* orthorhombic RbKNb<sub>2</sub>O<sub>6</sub> (Amm2), 2/2 superlattice: GGA-PBEsol V/N 13.1 Å³ per atom
* tetragonal TaTiSi (P4/nbm), 2/2 superlattice: HSE03 V/N 15.6 Å³ per atom
* tetragonal ZrNbGa (P4/nmm): SG4 V/N 18.4 Å³ per atom
* Cu2Al (Pnma): GGA-PBEsol V/N 12.3 Å³ per atom
* SrRhNiBiSb (Pma2), 2 + 2 superlattice: GGA-PBEsol V/N 21.7 Å³ per atom
* CaMnO2 (Pmmn), 2 + 2 superlattice: GGA-PBEsol V/N 12.1 Å³ per atom
* WMoAs2Br2 (P3m1, No. 156): r2SCAN+rVV10 V/N 20.6 Å³ per atom
* L12 VRh<sub>3</sub>: GGA-PBEsol V/N 13.2 Å³ per atom [measured: volume = 13.55 Å³/atom (diffraction)]
* hexagonal VCoSi (P6<sub>3</sub>/mmc): GGA-PBEsol V/N 11.5 Å³ per atom [measured: VCoSi (Pnma): volume = 12.23 Å³/atom (293 K, diffraction)]
* Al2SbAs (P-6m2), 1 + 1 superlattice: GGA-PBEsol V/N 20.5 Å³ per atom
* ErIrSi3 (I4mm): MACE-MPA-0 (machine-learned potential) V/N 17.2 Å³ per atom
* A15 Ti<sub>3</sub>Pd: GGA-PBEsol V/N 15.6 Å³ per atom